Simulation summary

We ran GGA-PBE on TiVGeSi3 (space group C2) (-2.4% uniaxial strain along [100]) and found that its unit cell dimension a is 4.644 angstrom, its lattice parameter b is 8.263 angstrom, its unit-cell parameter c is 4.874 angstrom, its volumetric mass density is 5.158 g/cm³, its mean distance to the closest neighbouring atom is 2.523 angstrom and its shortest bond length from Ti to its first coordination sphere is 2.540 angstrom.
We ran GGA-PBE on the Pd-Au-Sn compound PdAuSn8 (space group C222) (at 2 gigapascals) and found that its unit cell dimension a is 6.553 angstrom, its lattice parameter b is 11.66 angstrom, its unit-cell parameter c is 6.486 angstrom, its volumetric mass density is 8.399 g/cm³, its mean distance to the closest neighbouring atom is 2.820 angstrom and its shortest bond length from Au to its first coordination sphere is 2.882 angstrom.
When MgCr6Al2GaAs3 (space group P-6m2) is calculated with GGA-PBE, the unit cell dimension a is 5.002 angstrom, the unit-cell parameter c is 8.480 angstrom, the volumetric mass density is 6.187 g/cm³, the mean distance to the closest neighbouring atom is 2.553 angstrom, the shortest bond length from Mg to its first coordination sphere is 2.833 angstrom and the first-shell Mg bond distance (max.) is 3.260 angstrom.
When Hg3Bi2S2Cl8 (space group C2/m) (-2% isotropic strain within the (001) plane) is calculated with r2SCAN+D3(BJ), the unit cell dimension a is 12.77 angstrom, the lattice parameter b is 7.278 angstrom, the unit-cell parameter c is 9.370 angstrom, the volumetric mass density is 5.789 g/cm³, the mean distance to the closest neighbouring atom is 2.581 angstrom and the shortest bond length from Bi to its first coordination sphere is 2.615 angstrom. In the lab, Hg3Bi2S2Cl8 (C2/m) shows a = 12.938, b = 7.383, c = 9.261 Å (on the paper's own axes). In the lab, unstrained Hg3Bi2S2Cl8 (monoclinic) shows a density of 5.744 g/cm³ (X-ray density).
We ran GGA-PBE on copper indium oxide (CuInO2) (space group P4mm) and found that its unit cell dimension a is 4.000 angstrom, its unit-cell parameter c is 3.324 angstrom, its volumetric mass density is 6.568 g/cm³, its mean distance to the closest neighbouring atom is 2.074 angstrom and its shortest Cu nearest-neighbor distance is 2.014 angstrom.
We ran r2SCAN+D3(BJ) on GaB5N6 (space group P-62m) (-2.4% biaxial strain in the (11-20) plane) and found that its unit cell dimension a is 4.460 angstrom, its unit-cell parameter c is 6.296 angstrom, its volumetric mass density is 3.133 g/cm³, its mean distance to the closest neighbouring atom is 1.468 angstrom, its shortest bond length from Ga to its first coordination sphere is 1.743 angstrom and its first-shell Ga bond distance (max.) is 1.745 angstrom.
When ordered Ta0.5Nb0.5N (space group P-6m2) is calculated with GGA-PBEsol, the unit cell dimension a is 2.951 angstrom, the unit-cell parameter c is 5.527 angstrom, the volumetric mass density is 12.03 g/cm³, the mean distance to the closest neighbouring atom is 2.193 angstrom, the shortest bond length from Ta to its first coordination sphere is 2.192 angstrom and the first-shell Ta bond distance (max.) is 2.192 angstrom.
When Ba2NiO3F (space group P4/nmm) is calculated with PBE+U, the unit cell dimension a is 3.957 angstrom and the unit-cell parameter c is 14.23 angstrom.
We ran GGA-PBE on BaPr2MnS5 (space group I4/mcm) and found that its unit cell dimension a is 7.960 angstrom and its unit-cell parameter c is 13.69 angstrom. As measured, it has a = 7.887, c = 13.8 Å (diffraction).
When barium strontium manganese oxide (Ba5SrMn6O18) (space group P-6m2) is calculated with PBE+U, the unit cell dimension a is 5.694 angstrom and the unit-cell parameter c is 14.23 angstrom.
We ran GGA-PBEsol on CuSi2 (space group I4/mcm) and found that its unit cell dimension a is 5.765 angstrom, its unit-cell parameter c is 4.884 angstrom, its volumetric mass density is 4.899 g/cm³ and its mean distance to the closest neighbouring atom is 2.435 angstrom.
When the Gd-Ir-Ga compound Gd4Ir7Ga6 (space group Im-3m) is calculated with PBE+U, the unit cell dimension a is 8.476 angstrom.
We ran GGA-PBE on Li3PS2Se2 (space group Fmm2) (-4.5% strain applied along the [001] axis) and found that its unit cell dimension a is 9.022 angstrom, its lattice parameter b is 9.351 angstrom, its unit-cell parameter c is 8.080 angstrom, its volumetric mass density is 2.668 g/cm³, its mean distance to the closest neighbouring atom is 2.272 angstrom and its shortest bond length from P to its first coordination sphere is 2.070 angstrom.
We ran GGA-PBE on silver indium bromide (AgInBr2) (space group P-3m1) and found that its unit cell dimension a is 4.322 angstrom, its unit-cell parameter c is 7.498 angstrom, its volumetric mass density is 5.237 g/cm³, its mean distance to the closest neighbouring atom is 3.036 angstrom, its shortest bond length from Br to its first coordination sphere is 2.940 angstrom and its first-shell Br bond distance (max.) is 2.940 angstrom.
When palladium nickel germanide (PdNiGe2) (space group Pmn21) (-1.6% isotropic strain within the (010) plane) is calculated with GGA-PBE, the unit cell dimension a is 3.497 angstrom, the lattice parameter b is 5.747 angstrom, the unit-cell parameter c is 5.995 angstrom, the volumetric mass density is 8.557 g/cm³, the mean distance to the closest neighbouring atom is 2.429 angstrom and the shortest bond length from Ge to its first coordination sphere is 2.427 angstrom.
We ran GGA-PBEsol on Ga2NAs (space group P3m1) (-2.4% isotropic strain within the (0001) plane) and found that its unit cell dimension a is 3.486 angstrom, its unit-cell parameter c is 6.100 angstrom, its volumetric mass density is 5.909 g/cm³, its mean distance to the closest neighbouring atom is 2.075 angstrom, its shortest bond length from N to its first coordination sphere is 1.948 angstrom and its first-shell N bond distance (max.) is 2.079 angstrom.
When the Pd-Au compound PdAu (space group R-3m) (+2.25% isotropic strain within the (0001) plane) is calculated with GGA-PBEsol, the unit cell dimension a is 2.881 angstrom, the unit-cell parameter c is 13.43 angstrom, the volumetric mass density is 15.66 g/cm³, the mean distance to the closest neighbouring atom is 2.788 angstrom, the shortest bond length from Au to its first coordination sphere is 2.788 angstrom and the first-shell Au bond distance (max.) is 2.881 angstrom.
When ordered W0.5Mo0.5O3 (space group P4/mmm) (at 7.5 gigapascals) is calculated with r²SCAN, the unit cell dimension a is 3.764 angstrom, the unit-cell parameter c is 7.528 angstrom, the volumetric mass density is 5.849 g/cm³, the mean distance to the closest neighbouring atom is 1.880 angstrom, the shortest bond length from W to its first coordination sphere is 1.882 angstrom and the first-shell W bond distance (max.) is 1.888 angstrom.
We ran GGA-PBEsol on Zr2CSn MAX phase and found that its unit cell dimension a is 3.338 angstrom, its unit-cell parameter c is 14.58 angstrom, its volumetric mass density is 7.393 g/cm³ and its mean distance to the closest neighbouring atom is 2.490 angstrom. Experiment gives it a = 3.358, c = 14.57 Å (211 MAX phase) and a density of 7.16 g/cm³.
When PtPdNi2Ge4 (space group Pm) is calculated with GGA-PBEsol, the unit cell dimension a is 5.479 angstrom, the lattice parameter b is 3.554 angstrom, the unit-cell parameter c is 6.000 angstrom, the volumetric mass density is 10.08 g/cm³, the mean distance to the closest neighbouring atom is 2.388 angstrom and the lattice angle β of the conventional cell is 90.21 degrees.
When alpha-GeS (+1.2% isotropic strain within the (100) plane) is calculated with rev-vdW-DF2, the unit cell dimension a is 10.51 angstrom, the lattice parameter b is 3.729 angstrom, the unit-cell parameter c is 4.329 angstrom, the volumetric mass density is 4.097 g/cm³, the mean distance to the closest neighbouring atom is 2.458 angstrom and the shortest bond length from Ge to its first coordination sphere is 2.458 angstrom. When GeS (Pnma) is measured, a = 10.47, b = 3.641, c = 4.297 Å (diffraction, on the paper's own axes). When unstrained GeS (orthorhombic, B16 type, Pnma) is measured, the density is 4.2 g/cm³.
We ran GGA-PBEsol on the Mo-Cr compound MoCr3 (space group Cmmm) (+3% strain applied along the [010] axis) and found that its unit cell dimension a is 2.906 angstrom, its lattice parameter b is 4.278 angstrom, its unit-cell parameter c is 8.011 angstrom, its volumetric mass density is 8.401 g/cm³, its mean distance to the closest neighbouring atom is 2.427 angstrom and its shortest bond length from Cr to its first coordination sphere is 2.378 angstrom.
When the Ru-Co-Cu compound Ru3Co2Cu (space group Pm) (-1% strain applied along the [010] axis) is calculated with GGA-PBE, the unit cell dimension a is 4.497 angstrom, the lattice parameter b is 2.607 angstrom, the unit-cell parameter c is 6.438 angstrom, the volumetric mass density is 10.66 g/cm³, the mean distance to the closest neighbouring atom is 2.525 angstrom and the shortest bond length from Co to its first coordination sphere is 2.489 angstrom.
When lead ruthenium oxide (PbRuO4) (space group Cmmm) is calculated with GGA-PBE, the unit cell dimension a is 6.866 angstrom, the lattice parameter b is 6.922 angstrom, the unit-cell parameter c is 3.273 angstrom, the volumetric mass density is 7.948 g/cm³ and the mean distance to the closest neighbouring atom is 2.025 angstrom.
When Zr2NiZnAl2 (space group C2/m) (-2% biaxial strain in the (001) plane) is calculated with GGA-PBEsol, the unit cell dimension a is 9.699 angstrom, the lattice parameter b is 3.732 angstrom, the unit-cell parameter c is 5.345 angstrom, the volumetric mass density is 6.190 g/cm³, the mean distance to the closest neighbouring atom is 2.531 angstrom and the shortest bond length from Zr to its first coordination sphere is 2.763 angstrom.
When TiSiO4 (space group P2) (-1.5% biaxial strain in the (001) plane) is calculated with GGA-PBEsol, the unit cell dimension a is 5.728 angstrom, the lattice parameter b is 5.249 angstrom, the unit-cell parameter c is 9.266 angstrom, the volumetric mass density is 2.503 g/cm³, the mean distance to the closest neighbouring atom is 1.677 angstrom and the shortest bond length from O to its first coordination sphere is 1.626 angstrom.
When ZrGeSi4N8 (space group F-43m) is calculated with GGA-PBEsol, the unit cell dimension a is 8.085 angstrom, the volumetric mass density is 4.880 g/cm³ and the mean distance to the closest neighbouring atom is 1.899 angstrom.
We ran DFT-LDA on GaAlNP (space group P3m1) (-2% isotropic strain within the (0001) plane) and found that its unit cell dimension a is 3.386 angstrom, its unit-cell parameter c is 11.49 angstrom, its volumetric mass density is 4.126 g/cm³, its mean distance to the closest neighbouring atom is 2.039 angstrom, its shortest bond length from Ga to its first coordination sphere is 1.958 angstrom and its first-shell Ga bond distance (max.) is 2.301 angstrom.
When BaSnO2S (space group P4/mmm) (at 1.5 GPa) is calculated with GGA-PBEsol, the unit cell dimension a is 4.221 angstrom, the unit-cell parameter c is 4.935 angstrom, the volumetric mass density is 6.047 g/cm³, the mean distance to the closest neighbouring atom is 2.356 angstrom, the shortest bond length from Sn to its first coordination sphere is 2.110 angstrom and the first-shell Sn bond distance (max.) is 2.110 angstrom.
When rutile-type WO2 (+1.5% isotropic strain within the (001) plane) is calculated with DFT-LDA, the unit cell dimension a is 5.012 angstrom, the unit-cell parameter c is 2.643 angstrom, the volumetric mass density is 10.80 g/cm³, the mean distance to the closest neighbouring atom is 1.981 angstrom, the shortest bond length from W to its first coordination sphere is 1.981 angstrom and the first-shell W bond distance (max.) is 2.047 angstrom. When unstrained WO2 (MoO2 type, monoclinic, P21/c) is measured, the density is 10.82 g/cm³ (X-ray).
When ThCr2Si2-type BaNi2As2 is calculated with GGA-PBE, the unit cell dimension a is 4.152 angstrom, the unit-cell parameter c is 11.89 angstrom, the volumetric mass density is 6.552 g/cm³, the mean distance to the closest neighbouring atom is 2.586 angstrom, the shortest bond length from As to its first coordination sphere is 2.367 angstrom and the first-shell As bond distance (max.) is 2.367 angstrom. In experiments on BaNi2As2 (I4/mmm), a = 4.112, c = 11.54 Å.
When tantalum tungsten carbide (Ta3W2C5) (space group R-3m) (at 6 gigapascals) is calculated with r²SCAN, the unit cell dimension a is 3.114 angstrom, the unit-cell parameter c is 38.16 angstrom, the volumetric mass density is 15.09 g/cm³, the mean distance to the closest neighbouring atom is 2.191 angstrom, the shortest bond length from Ta to its first coordination sphere is 2.209 angstrom and the first-shell Ta bond distance (max.) is 2.219 angstrom.